With PBE, we obtain for the (100) surface of MoFeAl (space group I4mm) (t_film = 7.1 Å) (remark: doubtful) a density of states within about 0.2 eV of the Fermi level of 0.982 states/eV per atom. Calculations on Sb4Sn7Ge (space group P2) with PET-OMAD-S (machine-learned potential) yield a volume of 27 Å³ per atom. Calculations on a neutral vacancy on the Ge sublattice in GeSi2N4 (space group P2_1/m) (calculated in a cell of 28 atoms) with PBE yield a net spin moment of the cell of 3.963 μB. Calculations on a neutral Cu-on-Al antisite defect (next to 8 Al and 4 W) in WMoCuAl5 (space group P4/mmm) (calculated in a cell of 32 atoms) with r²SCAN (remark: doubtful) yield a density of states within about 0.4 eV of the Fermi level of 0.242 states/eV per atom. Calculations on Pd on the Rh site in LaRhSi3 (space group I4mm) (with 20% palladium) with PBEsol yield a lattice constant a of 4.259 Å, a lattice constant c of 9.739 Å, a mean distance from the doped site to its 5 nearest neighbours of 2.422 Å and a change in volume per atom of 0.352 %. With PBE, we obtain for Pt3Te2 (space group I4/mmm) a density of states within about 0.2 eV of the Fermi level of 0.406 states/eV per atom. With r²SCAN, we obtain for C on the N site (next to 3 Al and 3 Sc) in Sc2YAl2N5 (space group R-3m) (with 20% carbon) (remark: doubtful: the moment doesn't fit the electron count, so bands are partly filled on this k-mesh) a net spin moment of the cell of 0.710 μB and a largest spin moment on one atom of 0.329 μB. With PBEsol, we obtain for a 2D form of SnGe3S2Se6 (remark: doubtful) an electron affinity of 5.6 eV. Calculations on Sn on the As site in Li4Zn4AsP3 (space group P-43m) (1 out of 4) with PBE yield a calculated widest gap near the Fermi level of 0.721 eV and a calculated gap between filled and empty levels of 0.000 eV. With PBE, we obtain for the (100) surface of Ag3In (space group C2/m) (t_film = 5.0 Å) a mean distance to the nearest neighbour of 2.928 Å, a distance between the film's outermost nuclei of 3.069 Å and a shortest distance between two atoms of 2.892 Å. Calculations on Ga2AlInO6 (space group R3) with r²SCAN yield a formation energy of -2.3 eV per atom. Calculations on In3Ga2Al3P8 (space group Cm) with PBEsol yield a formation energy of -0.4 eV per atom. Calculations on a Pd substitutional in silver (Ag) (space group Fm-3m) (1 out of 27) with PBEsol (remark: doubtful) yield a density of states within about 0.4 eV of the Fermi level of 0.237 states/eV per atom. With r2SCAN+rVV10, we obtain for Ga2NAs (space group Pmn2_1) a calculated band gap of 0.0 eV. Calculations on Sc substituting for Zr in ZrMo2 (space group I41/amd) (under -0.8% of biaxial strain in the (001) plane, 12.5% Sc) with LDA yield a density of states within about 0.4 eV of the Fermi level of 0.652 states/eV per atom. Calculations on a neutral vacancy on the N sublattice (site 3 of 4) in InGa5N6 (space group R3) (calculated in a cell of 24 atoms) with optB88-vdW (remark: doubtful: the moment doesn't fit the electron count, so bands are partly filled on this k-mesh) yield a calculated widest gap near the Fermi level of 1.757 eV and a calculated gap between filled and empty levels of 0.000 eV. Calculations on double perovskite Ba2ScTaO6 (space group Fm-3m) with PBE yield a volume of 14 Å³ per atom. Calculations on a neutral O interstitial in YHg (space group Pm-3m) (32-atom cell) with r²SCAN yield a largest shift of a host atom of 0.635 Å. Calculations on RuZnB4 (space group Pmm2) with PBEsol (remark: doubtful: it includes the strain energy of another functional's geometry) yield a formation energy of 0.2 eV per atom. When MoSSe (P3m1) is measured, the band gap is 1.96 eV (film, 1 layer, 13 K, scanning tunnelling spectroscopy). Calculations on Cl substituting for Se in 3R-MoSSe (space group R3m) (25% Cl) with r2SCAN+rVV10 yield a calculated widest gap near the Fermi level of 0.702 eV and a calculated gap between filled and empty levels of 0.000 eV. Calculations on the (001) surface of strontium zinc oxide (SrZnO2) (space group Pnma) (t_film = 5.6 Å) with rigid-ion Morse (force field) yield a surface energy of 1.1 J/m². Calculations on ZrSn2GeO8 (space group I-4) with MACE-MPA-0+D3(BJ) (machine-learned potential) yield a highest zone-centre vibration of the computed cell of 712.5 cm⁻¹. Calculations on a 2D form of vanadium disulfide (VS2) (space group P-3m1) (4 monolayers) with LDA yield a work function of 5.8 eV. With PBE+D3(BJ), we obtain for a 2D form of AuInSe2 (space group R3m) (3 monolayers) a cleavage energy of 0.4 J/m².